First-principles data

Sc2InAl2N5 (R-3m), at 4 GPa
functional: r²SCAN
unit cell dimension a: 3.067 Å
c-axis lattice parameter: 37.69 Å
calculated density: 5.333 g/cc
mean nearest-neighbour distance: 2.142 Å
shortest Sc–X distance (X in the first shell): 2.207 Å
maximum first-shell bond length around scandium: 2.207 Å

orthorhombic AlAg (Pmma)
functional: GGA-PBEsol
unit cell dimension a: 4.751 Å
unit cell dimension b: 2.819 Å
c-axis lattice parameter: 4.808 Å
calculated density: 6.953 g/cc
mean nearest-neighbour distance: 2.783 Å

trigonal InAuSb (P3m1)
functional: r²SCAN
unit cell dimension a: 4.254 Å
c-axis lattice parameter: 4.746 Å
calculated density: 9.679 g/cc
mean nearest-neighbour distance: 2.804 Å

monoclinic Sn₂AlAg₃Sr₆ (C2), +1% [001] uniaxial strain
functional: GGA-PBEsol
unit cell dimension a: 10.62 Å
unit cell dimension b: 12.01 Å
c-axis lattice parameter: 6.566 Å
calculated density: 4.815 g/cc
mean nearest-neighbour distance: 3.041 Å
shortest Ag–X distance (X in the first shell): 2.700 Å

NiCuTe (F-43m)
functional: r²SCAN
unit cell dimension a: 5.825 Å
calculated density: 8.394 g/cc
mean nearest-neighbour distance: 2.522 Å

Ge4S7O (P1)
functional: GGA-PBEsol
unit cell dimension a: 5.775 Å
unit cell dimension b: 5.791 Å
c-axis lattice parameter: 8.062 Å
calculated density: 3.276 g/cc
mean nearest-neighbour distance: 2.106 Å

Ag3AlGa2O6 (C2/m), +2% uniaxial strain along [001]
functional: r²SCAN
unit cell dimension a: 5.103 Å
unit cell dimension b: 8.839 Å
c-axis lattice parameter: 6.541 Å
calculated density: 6.938 g/cc
mean nearest-neighbour distance: 1.985 Å
shortest O–X distance (X in the first shell): 1.922 Å

SnGe2SeTe2 (Cm)
functional: GGA-PBEsol
unit cell dimension a: 7.232 Å
unit cell dimension b: 4.173 Å
c-axis lattice parameter: 10.46 Å
calculated density: 6.296 g/cc
mean nearest-neighbour distance: 2.841 Å
mean nearest-neighbour (NN) distance of tellurium for a coordination number of 3: 2.849 Å

8H-SiC (P6₃mc), -1.5% [0001] uniaxial strain
functional: r²SCAN
unit cell dimension a: 3.082 Å
c-axis lattice parameter: 19.83 Å
calculated density: 3.265 g/cc
mean nearest-neighbour distance: 1.868 Å
shortest C–X distance (X in the first shell): 1.867 Å
maximum first-shell bond length around carbon: 1.883 Å
measured: unstrained SiC (4-layer polytype, P63mc): density = 3.2 g/cm³ (ceramic, sintered, mixed 4H/6H, powder with 1.69 wt% O); unstrained SiC (8H, P63mc): a = 3.079, c = 20.147 Å

rhombohedral ScKSe₂ (R3m)
functional: r²SCAN
unit cell dimension a: 3.978 Å
c-axis lattice parameter: 22.99 Å
calculated density: 3.825 g/cc
mean nearest-neighbour distance: 2.866 Å
mean nearest-neighbour (NN) distance of potassium for a coordination number of 6: 3.278 Å

trigonal GaSnAgF₆ (P312), under 15 GPa
functional: r²SCAN
unit cell dimension a: 5.682 Å
c-axis lattice parameter: 4.007 Å
calculated density: 6.081 g/cc
mean nearest-neighbour distance: 1.964 Å
shortest Sn–X distance (X in the first shell): 2.293 Å
maximum first-shell bond length around tin: 2.293 Å

monoclinic SnPbZnMgS₄ (P2/m), +1.2% [010] uniaxial strain
functional: r²SCAN
unit cell dimension a: 6.691 Å
unit cell dimension b: 3.917 Å
c-axis lattice parameter: 6.864 Å
calculated density: 5.310 g/cc
mean nearest-neighbour distance: 2.684 Å
shortest Pb–X distance (X in the first shell): 2.944 Å

rhombohedral Sr₂AsBr (R3̄m), (0001) in-plane biaxial strain of +3.6%
functional: r²SCAN
unit cell dimension a: 4.716 Å
c-axis lattice parameter: 21.53 Å
calculated density: 3.964 g/cc
mean nearest-neighbour distance: 3.195 Å
shortest Sr–X distance (X in the first shell): 3.121 Å
maximum first-shell bond length around strontium: 3.417 Å

monoclinic Sn₃Cd₂O₈ (C2/m), under 1.5 GPa
functional: r²SCAN
unit cell dimension a: 10.88 Å
unit cell dimension b: 6.295 Å
c-axis lattice parameter: 5.353 Å
calculated density: 6.756 g/cc
mean nearest-neighbour distance: 2.078 Å
shortest Cd–X distance (X in the first shell): 2.196 Å

HfAs (P4/nmm)
functional: GGA-PBEsol
unit cell dimension a: 3.703 Å
c-axis lattice parameter: 5.560 Å
calculated density: 11.04 g/cc
mean nearest-neighbour distance: 2.684 Å

hexagonal CoVGe (P6₃/mmc), (0001) in-plane biaxial strain of -0.8%
functional: r²SCAN
unit cell dimension a: 4.053 Å
c-axis lattice parameter: 5.115 Å
calculated density: 8.329 g/cc
mean nearest-neighbour distance: 2.413 Å
shortest Ge–X distance (X in the first shell): 2.340 Å
maximum first-shell bond length around germanium: 2.667 Å

ZnZrF6 (R-3), -0.8% uniaxial strain along [0001]
functional: GGA-PBEsol
unit cell dimension a: 5.696 Å
c-axis lattice parameter: 13.83 Å
calculated density: 3.468 g/cc
mean nearest-neighbour distance: 2.008 Å
shortest Zr–X distance (X in the first shell): 2.006 Å
maximum first-shell bond length around zirconium: 2.006 Å

ilmenite-type MgGeO₃
functional: HSE
unit cell dimension a: 4.936 Å
c-axis lattice parameter: 13.75 Å
calculated density: 4.977 g/cc
mean nearest-neighbour distance: 1.892 Å
measured: a = 4.937, c = 13.741 Å (298 K, X-ray powder diffraction), density = 4.97 g/cm³ (ilmenite)

tetragonal AgTi₂ZrN (P4/mmm), +2% [110] uniaxial strain
functional: r²SCAN
unit cell dimension a: 4.181 Å
c-axis lattice parameter: 4.436 Å
calculated density: 6.616 g/cc
mean nearest-neighbour distance: 2.281 Å
shortest Ag–X distance (X in the first shell): 2.917 Å
maximum first-shell bond length around silver: 3.048 Å

rhombohedral BAl₃Sb₄ (R3m), under 1.5 GPa
functional: r²SCAN
unit cell dimension a: 4.176 Å
c-axis lattice parameter: 41.47 Å
calculated density: 4.604 g/cc
mean nearest-neighbour distance: 2.509 Å
shortest Al–X distance (X in the first shell): 2.601 Å
maximum first-shell bond length around aluminum: 2.657 Å

Pd2CuSn (I4/mmm), -3% biaxial strain in the (010) plane
functional: r²SCAN
unit cell dimension a: 4.119 Å
c-axis lattice parameter: 7.182 Å
calculated density: 10.80 g/cc
mean nearest-neighbour distance: 2.732 Å
shortest Pd–X distance (X in the first shell): 2.732 Å
maximum first-shell bond length around palladium: 3.029 Å
measured: unstrained Pd2CuSn (cabriite, Pmmm): density = 11.1 g/cm³

cubic Mg₂GeSe₄ (Fd3̄m), under 1.5 GPa
functional: r²SCAN
unit cell dimension a: 10.80 Å
calculated density: 4.604 g/cc
mean nearest-neighbour distance: 2.472 Å
shortest Ge–X distance (X in the first shell): 2.392 Å
maximum first-shell bond length around germanium: 2.392 Å
relative volume variation: -2.306 %

cubic GaPtSi (F4̄3m)
functional: r²SCAN
unit cell dimension a: 5.846 Å
calculated density: 9.736 g/cc
mean nearest-neighbour distance: 2.532 Å

trigonal Pt₉NiMn₂ (P3̄m1), (0001) in-plane biaxial strain of +0.8%
functional: GGA-PBEsol
unit cell dimension a: 5.496 Å
c-axis lattice parameter: 6.644 Å
calculated density: 18.38 g/cc
mean nearest-neighbour distance: 2.713 Å
shortest Ni–X distance (X in the first shell): 2.716 Å
maximum first-shell bond length around nickel: 2.748 Å